Calculated properties

PtAuIn4 (R-3m), neutral Au-on-Pt antisite, 24-atom cell
functional: DFT-PBEsol
density of states within about 0.4 eV of the Fermi energy: 0.349 states/eV per atom

C1b AuMnSn
functional: vdW-DF2
density of states within about 0.4 eV of the Fermi energy: 0.297 states/eV per atom
spin polarization around the Fermi energy: 32.48 %
highest spin magnetic moment among all atomic sites: 4.052 μ_B
expt.: ordered moment = 3.8 μB (for Mn)

Hf$_{3}$Ti$_{2}$N$_{5}$ (#12), P on the N site (site 1 of 3), 1-in-15 replacement
functional: DFT-PBE
density of states within about 0.4 eV of the Fermi energy: 0.393 states/eV per atom

CaCu5-type LaCu$_{5}$, neutral Cu vacancy (6-fold site), 36-atom supercell
functional: DFT (r2SCAN)
density of states within about 0.4 eV of the Fermi energy: 0.602 states/eV per atom

Hf2GaSb3 (P-4m2)
functional: DFT (r2SCAN)
density of states within about 0.4 eV of the Fermi energy: 0.351 states/eV per atom

rock-salt nickel monohydride, neutral interstitial B atom, 32-atom supercell
functional: DFT-PBE
density of states within about 0.4 eV of the Fermi energy: 0.362 states/eV per atom

Si5C2Ge3 (R3m), neutral H interstitial, 30-atom cell
functional: DFT-PBEsol
density of states within about 0.4 eV of the Fermi energy: 0.148 states/eV per atom

Zr2S3Se (P3m1), neutral Se-on-S antisite (site 3 of 3), 24-atom cell
functional: GFN1-xTB (tight binding)
remark: doubtful: it relaxed to a cell whose proportions differ from the given one's by over 8%
density of states within about 0.4 eV of the Fermi energy: 0.596 states/eV per atom

Ti$_{2}$FeCo (#123), Mn on the Co site, doped with 12.5% manganese
functional: DFT-PBE
density of states within about 0.4 eV of the Fermi energy: 0.666 states/eV per atom
spin polarization around the Fermi energy: 36.01 %
total spin moment m$_{s}$ of the cell: 5.636 μ_B
highest spin magnetic moment among all atomic sites: 0.826 μ_B

Hf$_{3}$MoN$_{2}$ (#38)
functional: WC
density of states within about 0.4 eV of the Fermi energy: 0.489 states/eV per atom

MoVS$_{2}$Se$_{2}$ (#187), neutral S-on-Mo antisite defect, 24-atom supercell
functional: rev-vdW-DF2
density of states within about 0.4 eV of the Fermi energy: 0.447 states/eV per atom
spin polarization around the Fermi energy: -4.08 %
total spin moment m$_{s}$ of the cell: 3.251 μ_B
highest spin magnetic moment among all atomic sites: 0.767 μ_B

VW$_{2}$NbS$_{8}$ (#25)
functional: r2SCAN+D3(BJ)-ATM
density of states within about 0.4 eV of the Fermi energy: 0.162 states/eV per atom
spin polarization around the Fermi energy: -33.96 %
highest spin magnetic moment among all atomic sites: 1.101 μ_B

TaMoS$_{3}$Se (#156), neutral Mo-on-Ta antisite defect, 24-atom supercell
functional: DFT-PBEsol
density of states within about 0.4 eV of the Fermi energy: 0.301 states/eV per atom

NbSSe (#6)
functional: r2SCAN+D3(BJ)
remark: doubtful
density of states within about 0.4 eV of the Fermi energy: 0.587 states/eV per atom

calcium pernitride (CaN$_{2}$) (#139), C on the N site, 1-in-16 replacement
functional: DFT-PBE
density of states within about 0.4 eV of the Fermi energy: 0.455 states/eV per atom

Ge$_{2}$SiC (#25)
functional: GFN1-xTB (tight binding)
remark: doubtful: the cell's symmetry or starting geometry may have kept it from a lower structure
density of states within about 0.4 eV of the Fermi energy: 0.238 states/eV per atom

ThAgPO (P4/nmm)
functional: DFT-PBEsol
density of states within about 0.4 eV of the Fermi energy: 0.036 states/eV per atom

tantalum disulphide (TaS$_{2}$), isolated sheet
functional: DFT (LDA)
density of states within about 0.4 eV of the Fermi energy: 0.431 states/eV per atom

dicobalt carbide (Co$_{2}$C) (#58)
functional: DFT (LDA)
density of states within about 0.4 eV of the Fermi energy: 0.857 states/eV per atom

Hf$_{5}$TiN$_{6}$ (#123), Zr on the Hf site (site 1 of 3), doped with 20% zirconium
functional: DFT (r2SCAN)
density of states within about 0.4 eV of the Fermi energy: 0.326 states/eV per atom

HfZr$_{2}$Ti$_{2}$N$_{5}$ (#8)
functional: DFT-PBEsol
density of states within about 0.4 eV of the Fermi energy: 0.373 states/eV per atom

Pd$_{6}$Au$_{3}$In$_{2}$Bi (#69), Mg on the Au site (next to 4 Bi and 8 Pd), 1-in-6 replacement
functional: DFT-PBEsol
density of states within about 0.4 eV of the Fermi energy: 0.408 states/eV per atom

Li$_{4}$AgCuBi$_{2}$ (#160), neutral Ag-on-Cu antisite defect, 32-atom supercell
functional: DFT-PBE
remark: doubtful
density of states within about 0.4 eV of the Fermi energy: 0.106 states/eV per atom

HfMoN$_{2}$ (#187)
functional: DFT-PBEsol
density of states within about 0.4 eV of the Fermi energy: 0.293 states/eV per atom

ReMoO$_{6}$ (#99)
functional: DFT-PBEsol
remark: doubtful
density of states within about 0.4 eV of the Fermi energy: 0.164 states/eV per atom

Co$_{2}$PdNi$_{2}$ (#107), Ag on the Ni site (next to 4 Co, 4 Ni and 4 Pd), 1-in-10 replacement
functional: DFT (LDA)
density of states within about 0.4 eV of the Fermi energy: 1.213 states/eV per atom
spin polarization around the Fermi energy: -64.41 %
total spin moment m$_{s}$ of the cell: 23.73 μ_B
highest spin magnetic moment among all atomic sites: 1.714 μ_B

GaAlNAs (#160), Sn on the Al site, 1-in-7 replacement
functional: WC
density of states within about 0.4 eV of the Fermi energy: 0.101 states/eV per atom

HfZrTaSe$_{6}$, I on the Se site (next to 2 Ta and 1 Zr) in a sheet, 1-in-18 replacement
functional: DFT-PBEsol
density of states within about 0.4 eV of the Fermi energy: 0.302 states/eV per atom

TaSi3C4 (P3m1)
functional: GFN1-xTB (tight binding)
density of states within about 0.4 eV of the Fermi energy: 0.346 states/eV per atom

Co$_{4}$C (#221)
functional: DFT (LDA)
density of states within about 0.4 eV of the Fermi energy: 1.357 states/eV per atom
spin polarization around the Fermi energy: -57.39 %
highest spin magnetic moment among all atomic sites: 1.955 μ_B

MgAl2 (Fd-3m), neutral Al vacancy, 48-atom cell
functional: DFT-PBEsol
density of states within about 0.4 eV of the Fermi energy: 0.435 states/eV per atom

TiSSe (P3m1), neutral Se vacancy, 27-atom cell
functional: PBE+D3(BJ)
density of states within about 0.4 eV of the Fermi energy: 0.388 states/eV per atom